Computed values

r2SCAN run on RuRh8 (I4/mmm) finished: real part of the relative permittivity at 633 nm = -41, imaginary part of the relative permittivity at 633 nm = 36
r2SCAN shifted to the HSE06 gap run on MgC2O4 (P21/c) finished: direct absorption edge (α = 1 μm⁻¹) = 5.32 eV, calculated absorption onset relative to the band gap = 0.03 eV, direct absorption edge (α = 10 μm⁻¹) = 5.98 eV, direct absorption coefficient at 589 nm = 0.00 per μm, ideal solar cell efficiency η (thickness L = 0.5 μm, direct absorption) = 0.0 %
r2SCAN+rVV10 run on NaSrTaS4 (P21/m) finished: calculated min. direct gap (incl. SOC) = 2.61 eV
r2SCAN run on ZrAgZn11 (C2/m) finished: unscreened Drude plasma frequency ħω_p = 5.02 eV, minimum unscreened plasma energy over polarizations = 4.21 eV, lowest plasmon excitation energy = 12.57 eV, fraction of incident sunlight absorbed by an opaque specimen = 37 %, light transmittance τv of a 10 nm layer = 18 %, spectral extent of optical hyperbolicity = 0.00 eV
r2SCAN run on RbPtIrO6 (P312) finished: n(Rb 4p) per atom summed over filled states = 6.0, centre of gravity of the occupied Rb 4p states with respect to the top of the valence band = -9.28 eV, n(Pt 5d) per atom summed over filled states = 7.3, centre of gravity of the occupied Pt 5d states with respect to the top of the valence band = -4.70 eV, n(Ir 5d) per atom summed over filled states = 6.1, centre of gravity of the occupied Ir 5d states with respect to the top of the valence band = -4.99 eV
r2SCAN+U run on La2CuFeO6 (C2/m) finished: heat of formation = -2.57 eV per atom
r2SCAN+rVV10 run on C27H27NO4 (P1) finished: me* (DOS) = 7.1 m₀, NC (300 K) = 4.8e+20 cm^-3, E_CB2 − E_CB1 = 0.08 eV, mh* = 6.5 m₀, hole DOS effective mass = 8.1 m₀, VB effective density of states at 300 K = 5.8e+20 cm^-3
r2SCAN+U run on Sr6InCr(BO3)6 (R-3) finished: ab-plane effective electron mass = 9.6 m₀, effective electron mass in the c direction = 18 m₀
HSE06 run on FeGe (Pnma) finished: calculated bandgap energy = 0.00 eV [experiment: FeGe (hexagonal kagome (CoSn type), P6/mmm): band gap 0 eV (metallic, no gap)]
r2SCAN+SOC run on RbBaAlF6 (P-31c) finished: valence-band spin splitting Δv = 0.00 meV, α (VB spin splitting) = 0.00 eV Å, spin splitting of the conduction band = 0.00 meV, linear spin-splitting coefficient of the conduction band = 0.00 eV Å
HSE06 run on RbSrZnBr5 (C2/c) finished: calculated bandgap energy = 5.08 eV
r2SCAN run on PtIn2 (Fm-3m) finished: unscreened Drude plasma frequency ħω_p = 7.96 eV, lowest plasmon excitation energy = 12.91 eV, localised surface plasmon Q factor (−ε1/ε2) for 633 nm light = 2.2, fraction of incident sunlight absorbed by an opaque specimen = 24 %, light transmittance τv of a 10 nm layer = 53 %, mean imaginary dielectric constant ε₂ due to interband transitions at wavelengths of 800 to 2500 nm = 20
r2SCAN run on Ti4Zn3Al (Pmmm) finished: electric field gradient Vzz at Al = -2.28 ×10²¹ V/m², Al quadrupolar asymmetry parameter ηQ = 0.03, Al quadrupolar coupling constant CQ (absolute value) = 8.10 MHz, position of the highest-frequency peak in the aluminum NQR spectrum = 2.43 MHz
r2SCAN+rVV10 run on C6H12N2O8S2 (P-1) finished: n(N 2p) per atom summed over filled states = 3.9, centre of gravity of the occupied N 2p states with respect to the top of the valence band = -7.32 eV, n(S 3p) per atom summed over filled states = 1.3, centre of gravity of the occupied S 3p states with respect to the top of the valence band = -6.46 eV
r2SCAN run on GdCuOTe (P4/nmm) finished: average electron effective mass = 1.60 m₀
r2SCAN+rVV10 run on BaSb2 (P21/m) finished: reflectance at a wavelength of 450 nm = 44 %, reflectance at a wavelength of 550 nm = 41 %, reflectance at a wavelength of 633 nm = 40 %, reflectance at a wavelength of 650 nm = 40 %